First-principles data

| Compound | Symmetry | System | measured | Functional | Result |
|---|---|---|---|---|---|
| Hg₂Cd₃S₄Se | I4̄m2 | - | - | v2-sregTM | computed smallest direct gap 0.357 eV |
| C4H12Si | Pnma | at 8 GPa | - | non-SCC DFTB+LJ (tight binding) | computed smallest direct gap 13.29 eV |
| caesium bismuth telluride | C2/m | +2% biaxial strain in the (100) plane | unstrained CsBi4Te6 (C2/m): band gap = 0.08 eV (approximate) | HSEsol | computed smallest direct gap 0.809 eV; direction-averaged hole mass m_h (harmonic mean) 0.270 m0 |
| RbGaAsH | P63mc | - | - | DD-r2SCANH | computed smallest direct gap 1.952 eV |
| ordered Cd₀.₂₅Hg₀.₇₅Te | I4̄2m | - | - | HISS+SOC | computed smallest direct gap 0.345 eV |
| C₅H₈Cl₈V₂O₅ | P2₁/c | - | - | DD-r2SCANH | computed smallest direct gap 2.974 eV |
| CaOF | C2/m | +3.6% biaxial strain in the (001) plane, other dimensions held | - | B3LYP | computed smallest direct gap 6.302 eV |
| polar orthorhombic hafnium dioxide | Pca2₁ | -2.25% uniaxial strain along [001] | unstrained HfO2 (monoclinic, P21/c): smallest direct gap = 5.61 eV (powder, 300 K, diffuse reflectance) | B1WC | computed smallest direct gap 6.100 eV |